L12 MgAg3 (space group Pm-3m) (-2.4% biaxial strain in the (001) plane, other dimensions held) was studied in PBEsol, where its intrinsic resistivity at 300 K equals 2.7 μΩ cm.
Within r2SCAN, HfZrGeSi (space group P4/mmm) is found to have an intrinsic resistivity at 300 K of 33.1 μΩ cm.
As measured, Pd (fcc, Fm-3m) at ambient pressure has a resistivity of 10.8 μΩ cm (273 K). palladium (space group Fm-3m) (at 2 GPa) was studied in r2SCAN, where its intrinsic resistivity at 300 K equals 9.2 μΩ cm.
Experiment gives PtGa2 (Fm-3m) a resistivity of 19.05 μΩ cm (single crystal, 293 K, four-probe). fluorite-type PtGa2 (space group Fm-3m) was studied in r2SCAN, where its intrinsic resistivity at 300 K equals 10.8 μΩ cm.
Within PBEsol, Hf3TiN4 (space group Pm-3m) is found to have an intrinsic resistivity at 300 K of 16.7 μΩ cm.
In experiments on CoAl (Pm-3m) at ambient pressure, the resistivity is 16.6 μΩ cm. B2 cobalt aluminide (space group Pm-3m) (at 5 GPa) was studied in PBEsol, where its intrinsic resistivity at 300 K equals 3.5 μΩ cm.
Within PBEsol, C15 ZrZn2 (space group Fd-3m) is found to have an intrinsic resistivity at 300 K of 67.6 μΩ cm.
When TiC (Fm-3m) is measured, the resistivity is 68 μΩ cm (cubic (A1)). Within r2SCAN, rock salt titanium carbide is found to have an intrinsic resistivity at 300 K of 11.8 μΩ cm.
Experiment gives unstrained LiAl (Fd-3m) a resistivity of 21 μΩ cm (295 K). lithium aluminide (space group Fd-3m) (constrained to the LiZn lattice) was studied in r2SCAN, where its intrinsic resistivity at 300 K equals 33.5 μΩ cm.
In experiments on HfC (Fm-3m), the resistivity is 45 μΩ cm (rock salt). NaCl-type hafnium carbide was studied in PBEsol, where its intrinsic resistivity at 300 K equals 13.5 μΩ cm.
Within PBEsol, PtRhCu6 (space group P-6m2) is found to have an intrinsic resistivity at 300 K of 9.1 μΩ cm.
As measured, unstrained LuH2 (cubic fluorite, Fm-3m) has a resistivity of 9.3 μΩ cm (295 K, four-probe resistivity). fluorite-type LuH2 (space group Fm-3m) (+2.25% biaxial strain in the (001) plane) was studied in PBEsol, where its intrinsic resistivity at 300 K equals 12.5 μΩ cm.
In experiments on unstrained TiH2 (Fm-3m), the resistivity is 71 μΩ cm (polycrystal, 298 K, AC impedance at 10 Hz). δ-titanium hydride (space group Fm-3m) (-4.5% (001) biaxial strain) was studied in PBEsol, where its intrinsic resistivity at 300 K equals 16.4 μΩ cm.
In the lab, Nb (Im-3m) shows a resistivity of 15.2 μΩ cm (polycrystal, 273 K, handbook value). Within PBEsol, bcc niobium is found to have an intrinsic resistivity at 300 K of 16.4 μΩ cm.
vanadium monoselenide (space group P6_3/mmc) (constrained to the VP lattice) was studied in PBEsol, where its intrinsic resistivity at 300 K equals 22.6 μΩ cm.
When unstrained NbN (fcc, Fm-3m) is measured, the resistivity is 78 μΩ cm. δ′-niobium nitride (+2% (0001) biaxial strain) was studied in PBEsol, where its intrinsic resistivity at 300 K equals 15.7 μΩ cm.